## Pb4Sn2Se5Te [P3m1]
HSEsol results
calculated max. energy gap near E_F: 0.561 eV
calculated energy gap between occupied and unoccupied states: 0.561 eV

## monoclinic SrCa₄S₅ [C2/m, No. 12], point defect Vac_{S}⁰ (next to 5 Ca and 1 Sr), periodic cell with 30 atoms
HSE12 results
calculated max. energy gap near E_F: 2.535 eV
calculated energy gap between occupied and unoccupied states: 1.246 eV

## β-gallium(II) sulfide
GW (G0W0@HSE06) results
calculated max. energy gap near E_F: 2.790 eV
calculated energy gap between occupied and unoccupied states: 2.790 eV
measured: band gap = 2.5 eV

## monoclinic InBiO₄ [P2/c, No. 13], point defect Vac_{O}⁰ (next to 2 Bi and 1 In), periodic cell with 24 atoms
B3LYP results
calculated max. energy gap near E_F: 1.882 eV
calculated energy gap between occupied and unoccupied states: 1.882 eV

## tetragonal cesium silver bismuth bromide [I4/mmm, No. 139]
LAK results
calculated max. energy gap near E_F: 1.934 eV
calculated energy gap between occupied and unoccupied states: 1.934 eV
measured: Cs2AgBiBr6 (double perovskite, Fm-3m): band gap = 2.19 eV (earlier high-pressure experiment)

## trigonal Ba₃Ti₂MnO₉ [P3̄m1, No. 164], point defect Liᵢ⁰, periodic cell with 45 atoms
HSE results
remark: doubtful
calculated max. energy gap near E_F: 2.551 eV

## monoclinic KGdPdO₃ [C2/m, No. 12], point defect Pdᵢ⁰, periodic cell with 36 atoms
HSE results
calculated max. energy gap near E_F: 1.438 eV
calculated energy gap between occupied and unoccupied states: 1.438 eV
total spin moment m_s of the cell: 42 μB
largest atomic spin magnetic moment: 6.932 μB

## monoclinic PbCdI₄ [C2/m, No. 12], point defect Al_{Cd}, site fraction 1/6
HSE06+D3(BJ) results
remark: doubtful: a missing or small moment may come from starting with too little spin, or none
calculated max. energy gap near E_F: 1.770 eV
calculated energy gap between occupied and unoccupied states: 0.000 eV